{"compound": "Pd2 Sr1 Zr1", "space_group": "P4/mmm, No. 123", "method": "DFT (PBEsol)", "room-temperature resistivity [uOhm cm]": 18.7}
{"compound": "CaF2-type NiSi2", "system": "shear strain of +4.5% between the [110] and [001] directions", "method": "DFT-LDA", "minimum optical phonon frequency ω_min at the Γ point (imaginary modes negative) [1/cm]": 294.0}
{"compound": "MgPtSi", "space_group": "P4/nmm", "method": "OFR2", "heat of formation [eV per atom]": -0.51}
{"compound": "Ba1 S2", "space_group": "I4/mcm, No. 140", "system": "under biaxial strain of +1% in the (001) plane", "method": "PBEsol+SOC", "calculated band gap E_g [eV]": 1.29, "experiment": "Ba1 S2 (C2/c): band gap = 2.7 eV (film, 295 K, optical transmission)"}
{"compound": "AlVO4", "space_group": "Cmcm", "method": "DFT (PBEsol)", "remark": "doubtful", "average electron effective mass [m_0]": 2.26}
{"compound": "Li2AgPO4", "space_group": "I-42m", "method": "r2SCAN meta-GGA", "average electron effective mass [m_0]": 0.48}
{"compound": "As2 B3 Sb1", "space_group": "Imm2, No. 44", "system": "under biaxial strain of +2.4% in the (010) plane", "method": "r2SCAN meta-GGA", "strain energy per atom [meV per atom]": 16.59, "mean in-plane stress σ_∥ (positive = tensile) [GPa]": 7.081}
{"compound": "C1 N2 O2 Y2", "space_group": "P-3m1, No. 164", "method": "B3LYP", "calculated band gap E_g [eV]": 5.55}
{"compound": "SiTe2", "space_group": "I-42d", "system": "-1.6% uniaxial strain along [001]", "method": "r2SCAN meta-GGA", "remark": "without LO-TO splitting", "highest-frequency Γ mode without LO–TO splitting [1/cm]": 379}
{"compound": "9R-BaSiO3", "system": "uniaxial [1-100] strain of -3%", "method": "r²SCAN+D4", "minimum optical phonon frequency ω_min at the Γ point (imaginary modes negative) [1/cm]": 114.3, "mean high-frequency relative permittivity": 3.680, "static refractive index n(0) averaged over directions": 1.918, "experiment": "unstrained BaSiO3 (P212121): refractive index = 1.67"}
{"compound": "MgH4O2Cl2", "space_group": "C2/m", "method": "DFT (PBEsol)", "heat of formation [eV per atom]": -1.42, "experiment": "formation enthalpy = -1280 kJ/mol (298.15 K, solution calorimetry)"}
{"compound": "two-layer pseudowollastonite (CaSiO3)", "method": "r2SCAN meta-GGA", "ε_s": 9.1, "experiment": "static permittivity = 6.82 (α, ceramic, microwave frequency)"}